formula, symmetry, case, functional, result, experimental value
2H-WSe2, P63/mmc, "+2% uniaxial strain along [1-100], other dimensions held", optB88-vdW, hole effective mass (harmonic mean over directions) 0.758 m_0, "WSe2 (1H monolayer, P63/mmc): hole mass = 0.4 m_e (monolayer, doped, scanning SET compressibility)"
Sr2HfGeO6, Fm-3m, -, PBEsol+U, bulk modulus B0 181 GPa, -